Nb₂CdBa₃O₉ (space group No. 164)
functional: HSE06 hybrid DFT
theoretical direct gap E_g^dir: 4.63 eV
theoretical band gap with SOC: 4.46 eV

Ba3PdZn2 (space group C2/m)
functional: r2SCAN meta-GGA
volume: 35.0 Å^3/atom

Bi₂SeS₂ (space group No. 62)
functional: HSE06+D3
net magnetization: 0.00 μB per atom

Th3RuTe2 (space group C2/m)
functional: r²SCAN+rVV10
D_calc: 9.57 g/cc
signed distance to the hull of all other phases (positive above): -6 meV per atom
cohesive energy E_c: 6.17 eV/atom
electronic DOS g(E_F): 0.77 per eV per atom

Zn₃MgSe₄ (space group No. 121)
functional: r2SCAN meta-GGA
formation energy: -1.00 eV/atom

Ba₄KSb₃O (space group No. 140), (112)-oriented surface
functional: r²SCAN+rVV10
γ_surf: 0.52 J/m^2

InCu₃O₆ (space group No. 65)
functional: r²SCAN+rVV10
net magnetization: 0.00 μB per atom

ZnInAsSe (space group R3m)
functional: AFQMC on the volume (with the RPA's size correction)
AFQMC equilibrium volume: 25.58 Å^3/atom
ΔV/V (AFQMC − DFT): 0.3 %
AFQMC bulk modulus: 64 GPa

HgMgLi₂ (space group No. 216)
functional: r2SCAN meta-GGA
D_calc: 5.43 g/cc
signed distance to the hull of all other phases (positive above): 6 meV per atom
cohesive energy E_c: 1.63 eV/atom
electronic DOS g(E_F): 0.33 per eV per atom

Y6BiSe4 (space group Cmcm)
functional: r²SCAN+rVV10
elongation of the Wulff shape: 1.14
Wulff shape flatness: 1.026
relative area of the most exposed facet family in the Wulff construction: 55 %
weighted surface energy of the Wulff shape: 0.87 J/m^2
energy of formation of a 5 nm nanocrystal: -1.508 eV/atom
particle sphericity from the Wulff construction: 0.88

RuTaP (space group No. 62)
functional: r2SCAN meta-GGA
volume: 13.9 Å^3/atom

Bi₂CuNi (space group No. 164), (011̄1)-oriented surface, spin-paired calculation
functional: r2SCAN meta-GGA
work function Φ: 4.26 eV

HfZr4N4 (space group I4/m), (001) surface
functional: the study of adsorption in HSE06 (starting from r²SCAN's structures)
H adsorption energy (HSE06): -0.648 eV

In₂Sc₄O₉ (space group No. 165)
functional: HSE06 hybrid DFT
theoretical VBM–CBM gap: 5.40 eV

AlGaCu₂Te₄ (space group No. 82)
functional: HSE06 hybrid DFT
theoretical direct gap E_g^dir: 1.71 eV
measured: AlGaCu2Te4 (alloy, I-42d): band gap = 1.45 eV (nanostructure)

VNb₂C₂ (space group No. 12), (101)-oriented surface
functional: DFT (PBEsol)
γ_surf: 2.50 J/m^2